S (P3221) by rev-vdW-DF2 (remark: doubtful: it relaxed to a cell whose proportions differ from the given one's by over 8%) -> average electron effective mass 0.59 m0
Ge6SiC (P3m1), (0001) biaxial strain, ε = -3.6% by GFN1-xTB (tight binding) -> atomic volume 20.2 Å³/atom
Ag3NO4 (P-43m) by optPBE-vdW -> atomic volume 13.6 Å³/atom
stannite-type Cu2CdSnS4, +0.5% [100] uniaxial strain by r2SCANh -> calculated direct gap E_g,dir 1.037 eV; vs lab value: unstrained Cu2CdSnS4 (tetragonal, I-42m): band gap = 1.38 eV
VAs2 (I4/mmm) by vdW-DF3-opt1 -> Debye characteristic temperature from elastic data 330.0 K
PtTe2 (Pnma) by r2SCAN+D3(BJ) -> density of electronic states g(E) within roughly 0.4 eV on either side of the Fermi level 0.377 states/eV per atom, relative energy (octahedral 1T polymorph taken as zero) 64.16 meV per atom
LaFeO3 (R-3c), +−+− spin arrangement by PBEsol -> density of electronic states g(E) within roughly 0.4 eV on either side of the Fermi level 0.922 states/eV per atom
CaYSe2 (R-3m), (0001) biaxial strain, ε = +3% by r2SCAN -> lattice constant a 4.224 Å, lattice parameter c 19.89 Å, theoretical density 4.649 g/cc, mean nearest-neighbor separation 2.940 Å, shortest Se–neighbor distance in the first coordination shell 2.930 Å, longest center-to-vertex distance in the Se coordination polyhedron 2.968 Å
C7H12Cl6N6O6 (C2), at 2 GPa by HSE06+D3(BJ) -> lowest ω_opt(Γ) (< 0 if imaginary) 52.43 cm^-1
ZrAl3-type Pd3In (I4/mmm) by PBEsol -> calculated VBM–CBM gap 0.00 eV
Au4InSb3 (Cmmm), (010) biaxial strain, ε = -1.5% by r2SCAN -> atomic volume 22.6 Å³/atom
Ag2SnSbS4 (P2/m) by r2SCAN -> theoretical density 5.832 g/cc, mean nearest-neighbor separation 2.743 Å, lattice constant a 6.679 Å, unit-cell edge length b 3.903 Å, lattice parameter c 6.786 Å, interaxial angle β in the conventional cell 109.8 °
Co5BiO8 (R-3m) by PBE+U -> lattice constant a 6.049 Å, lattice parameter c 15.40 Å
Mg2PdO4 (Cmmm) by HSE06 -> atomic volume 10.8 Å³/atom
Nb2V2PdIn (Cmm2) by r2SCAN-L -> density of electronic states g(E) within roughly 0.4 eV on either side of the Fermi level 0.827 states/eV per atom
W4Se5S3 (Cm), +1.5% [010] uniaxial strain by PET-OMAD-S+D3(BJ) (machine-learned potential) -> E_strain 2.645 meV per atom, σ (uniaxial, tension positive) 3.111 GPa
BaPbTi2O6 (Amm2) by r2SCAN (remark: doubtful) -> lattice parameter c 8.321 Å
CaV2In4 (I4/mmm) by PBEsol+DMFT (remark: not the ground state) -> largest persistent d-electron local moment in the paramagnet 2.265 μ_B, largest instantaneous d-shell magnetic moment 2.832 μ_B
RhGe (Pnma) by PBEsol -> atomic volume 14.9 Å³/atom; vs lab value: volume = 15.01 Å³/atom (diffraction)
Nb5W4Ta (P4/mmm) by PBEsol (remark: doubtful) -> Debye characteristic temperature from elastic data 298.7 K
Co4PtNi4 (I4/mmm) by r2SCAN -> enthalpy of formation -0.06 eV per atom
PbIn2Te4 (I422) by HSE06 -> calculated VBM–CBM gap 1.18 eV
Ge5Si4C (Imm2) by r2SCAN -> atomic volume 19.0 Å³/atom
Sc6In2BN (P4/mmm) by PBEsol -> K_0 97 GPa